{"compound": "chalcopyrite zinc tin arsenide", "system": "sulfur on the arsenic site, doped with 25% sulfur", "method": "DFT-r2SCAN", "length of lattice vector c [Å]": 12.03, "mean dopant-site bond length (CN = 4) [Å]": 2.526, "change in average atomic volume [%]": -1.473}
{"compound": "ordered W0.5Mo0.5S2", "space_group": "P-3m1", "system": "chlorine on the sulfur site (site 1 of 4), doped with 4.17% chlorine", "method": "PBE+D3(BJ)", "remark": "doubtful", "length of lattice vector c [Å]": 24.20}
{"compound": "calcium selenate (CaSeO4)", "space_group": "I41/a", "system": "fluorine on the oxygen site, substitution level 1/16", "method": "DFT-r2SCAN", "length of lattice vector c [Å]": 11.60, "mean dopant–nearest-neighbour distance [Å]": 2.207, "change in average atomic volume [%]": 2.090}
{"compound": "monoclinic BaBiO3", "space_group": "C2/m", "system": "N substituting for O (3-fold site), 16.7% N", "method": "DFT-r2SCAN", "remark": "doubtful", "length of lattice vector c [Å]": 6.193}
{"compound": "Janus SnSSe", "space_group": "P3m1", "system": "P substituting for Se, under +0.75% of biaxial strain in the (0001) plane, 25% P", "method": "PBE+D3(BJ)", "length of lattice vector c [Å]": 5.459, "mean dopant-site bond length (CN = 3) [Å]": 2.597, "change in average atomic volume [%]": -6.975}
{"compound": "orthorhombic NaO4Cl", "space_group": "Cmcm", "method": "DFT-PBE", "remark": "doubtful", "length of lattice vector c [Å]": 7.207, "experiment": "a = 7.085, b = 6.526, c = 7.048 Å (diffraction, on the paper's own axes)"}
{"compound": "Hf1 O4 Zn2", "space_group": "I41/amd", "system": "phosphorus on the oxygen site, substitution level 1/16", "method": "DFT-PBEsol", "remark": "doubtful", "length of lattice vector c [Å]": 8.741}
{"compound": "macedonite (lead titanate)", "system": "barium on the lead site, substitution level 1/6", "method": "DFT-PBEsol", "remark": "doubtful", "length of lattice vector c [Å]": 4.178, "change in average atomic volume [%]": -0.626}
{"compound": "beta-CaB2H8", "space_group": "P42/m", "system": "zinc on the boron site, doped with 25% zinc", "method": "DFT-PBEsol", "length of lattice vector c [Å]": 4.184, "mean dopant-site bond length (CN = 4) [Å]": 1.759, "change in average atomic volume [%]": 7.099}
{"compound": "Bi1 S1 Sb1 Te2", "space_group": "R3m", "system": "ε_biaxial = +1%, strain plane (0001)", "method": "PBE+D3(BJ)", "remark": "doubtful: the k-mesh, or the interpolation on it, may be too coarse", "length of lattice vector c [Å]": 28.86}
{"compound": "Ta1 V2", "space_group": "I41/amd", "system": "hafnium on the vanadium site, 25% Hf doping, -1.5% biaxial strain in the (001) plane", "method": "DFT-PBEsol", "length of lattice vector c [Å]": 7.661, "mean dopant-site bond length (CN = 6) [Å]": 2.570, "change in average atomic volume [%]": 6.055}
{"compound": "Ge5S7Se3", "space_group": "P3m1", "system": "Te substituting for Se (site 2 of 3), 1 in 12", "method": "PBE+D3(BJ)", "remark": "doubtful", "length of lattice vector c [Å]": 29.29}
{"compound": "F2 K4 Se2 Sr1", "space_group": "P4/mmm", "method": "PBE+D3(BJ)", "remark": "doubtful", "length of lattice vector c [Å]": 14.64}
{"compound": "C1 Ge2 Si1", "space_group": "Cm", "system": "gallium on the germanium site (next to 3 C and 1 Ge), doped with 25% gallium", "method": "DFT-PBEsol", "remark": "doubtful", "length of lattice vector c [Å]": 5.985, "mean dopant-site bond length (CN = 4) [Å]": 2.213, "change in average atomic volume [%]": -2.084}
{"compound": "Ba2 O6 Ru1 Ti1", "space_group": "P4/mmm", "system": "hydrogen on the oxygen site (next to 1 Ru and 1 Ti), doped with 16.7% hydrogen", "method": "DFT-PBEsol", "remark": "doubtful", "length of lattice vector c [Å]": 8.038, "mean dopant-site bond length (CN = 2) [Å]": 1.974, "change in average atomic volume [%]": 1.708}
{"compound": "zirconia (ZrO2)", "space_group": "P42/nmc", "system": "nitrogen on the oxygen site, doped with 25% nitrogen", "method": "DFT-PBE", "length of lattice vector c [Å]": 5.213, "mean dopant-site bond length (CN = 2) [Å]": 2.172, "change in average atomic volume [%]": 2.896}
{"compound": "trigonal selenium", "system": "substitutional phosphorus atom, doped with 11.1% phosphorus", "method": "r²SCAN+D3(BJ)", "length of lattice vector c [Å]": 5.075, "mean dopant-site bond length (CN = 2) [Å]": 2.249, "change in average atomic volume [%]": -4.442}
{"compound": "silica (SiO2)", "space_group": "I-4m2", "system": "bismuth on the silicon site (site 2 of 2), doped with 20% bismuth", "method": "DFT-PBEsol", "length of lattice vector c [Å]": 12.82, "mean dopant-site bond length (CN = 4) [Å]": 2.110, "change in average atomic volume [%]": 10.64}
{"compound": "ordered W0.5Mo0.5Te2", "space_group": "P-3m1", "system": "bismuth on the molybdenum site, substitution level 1/6", "method": "rev-vdW-DF2", "remark": "doubtful", "length of lattice vector c [Å]": 28.08}
{"compound": "In4 N1 Sb3", "space_group": "P-4m2", "system": "cadmium on the indium site (next to 2 N), doped with 25% cadmium", "method": "DFT-PBEsol", "length of lattice vector c [Å]": 12.99, "mean dopant-site bond length (CN = 2) [Å]": 2.353, "change in average atomic volume [%]": -1.635}
{"compound": "indium antimonide (InSb)", "space_group": "I-4m2", "system": "ε_biaxial = +1%, strain plane (001)", "method": "DFT-PBEsol", "remark": "doubtful", "length of lattice vector c [Å]": 6.448}
{"compound": "Lu2ScAlO6", "space_group": "R3", "method": "DFT-PBEsol", "remark": "doubtful", "length of lattice vector c [Å]": 14.04}
{"compound": "As5 Bi3", "space_group": "R3m", "system": "germanium on the arsenic site (next to 3 Bi), doped with 20% germanium", "method": "DFT-PBE", "remark": "doubtful: differences from other cells or methods may come from unequal k-meshes, smearings or other settings", "length of lattice vector c [Å]": 11.68, "mean dopant-site bond length (CN = 3) [Å]": 2.846, "change in average atomic volume [%]": 1.150}
{"compound": "CdPtF6", "space_group": "R-3", "method": "DFT-PBEsol", "length of lattice vector c [Å]": 14.53, "experiment": "a = 5.118, c = 14.623 Å (diffraction)"}
{"compound": "PbSnSeTe", "space_group": "R3m", "system": "Cl substituting for Se, 14.3% Cl", "method": "DFT-r2SCAN", "remark": "doubtful", "length of lattice vector c [Å]": 21.99}
{"compound": "Pb1 Se5 Sn4", "space_group": "I4/mmm", "system": "chlorine on the selenium site (next to 4 Pb and 2 Sn), doped with 10% chlorine", "method": "DFT-r2SCAN", "length of lattice vector c [Å]": 30.54}
{"compound": "Al1 O4 Sc1 Zn1", "space_group": "R3m", "system": "mercury on the aluminum site, substitution level 1/4", "method": "DFT-PBEsol", "remark": "doubtful", "length of lattice vector c [Å]": 25.33}
{"compound": "molybdenite (molybdenum disulfide)", "space_group": "P63/mmc", "system": "arsenic on the sulfur site, 25% As doping, +2% biaxial strain in the (0001) plane", "method": "PBE+D3(BJ)", "remark": "doubtful", "length of lattice vector c [Å]": 11.99}
{"compound": "ordered SnMo0.5W0.5O5", "space_group": "Pm", "method": "DFT-r2SCAN", "remark": "doubtful", "length of lattice vector c [Å]": 11.93}
{"compound": "sulfur (S)", "space_group": "P3221", "system": "substitutional arsenic atom, substitution level 1/27", "method": "DFT-PBE", "length of lattice vector c [Å]": 4.416, "mean dopant-site bond length (CN = 2) [Å]": 2.269, "change in average atomic volume [%]": 2.824}
{"compound": "ordered W0.5Mo0.5STe", "space_group": "Pm", "system": "antimony on the sulfur site (site 4 of 4), doped with 25% antimony", "method": "PBE+D3(BJ)", "remark": "doubtful", "length of lattice vector c [Å]": 12.78}
{"compound": "lithium gallium telluride (LiGaTe2)", "space_group": "R3m", "system": "mercury on the lithium site, doped with 25% mercury", "method": "DFT-PBE", "remark": "doubtful", "length of lattice vector c [Å]": 21.83}